PbSi4C2Ge3 in R3m
functional: DFT-r2SCAN
density of states N(E) averaged over approximately E_F ± 0.2 eV: 0.219 states/eV per atom

Ni3Fe2Mn in P2/m
functional: MACE-MPA-0 (machine-learned potential)
minimum optical phonon frequency ω_min at the Γ point (imaginary modes negative): 115.2 1/cm

ZnCdMg2Se4 in P4mm
functional: mBJ
hole conductivity effective mass (directional harmonic mean): 0.506 m_0

sphene (TiCaSiO5) in C2/c
functional: SevenNet-0 (machine-learned potential)
volume per atom: 11.9 Å^3/atom
expt.: volume = 11.45 Å³/atom (diffraction)

NiPtGeSi in Pmn2_1
functional: DFT-PBE
mass density: 10.06 g/cm^3
mean NN distance: 2.429 angstrom
length of lattice vector a: 3.535 angstrom
b lattice parameter: 5.578 angstrom
unit-cell parameter c: 5.938 angstrom
average of the 10 shortest interatomic distances from the Ni site: 2.644 angstrom

In5AlAs6 in Cm, ε = -3% along [010], all other strain components zero
functional: MACE-MPA-0 (machine-learned potential)
strain energy per atom: 7.863 meV/atom
axial stress under uniaxial loading (tensile positive): -3.015 GPa

Y2Sc2GaN5 in R3m
functional: DFT (LDA)
remark: doubtful: it includes the strain energy of another functional's geometry
formation enthalpy: -1.76 eV per atom

Co2NiPt in C2/m
functional: PET-OMat-S (machine-learned potential)
minimum optical phonon frequency ω_min at the Γ point (imaginary modes negative): 115.1 1/cm